Simulation summary

crystal  symmetry  case  expt.  method  result
SiO2  Ima2  +2% uniaxial strain along [100]  unstrained SiO2 (P42/mnm): optical gap 8.75 eV (single crystal, 290 K, optical absorption threshold)  optB88-vdW  computed Eg^dir 6.477 eV
NaAuRe2O8  I-4  -  -  GGA-PBEsol  electron band mass 0.71 m₀